rocksalt barium sulfide in Fm-3m by LDA -> cell volume per atom 31.4 A^3/atom; vs measured: volume 32.58 Å³/atom (diffraction)
Fe3Si2O8 in P21/c by PBE+U -> cell volume per atom 11.4 A^3/atom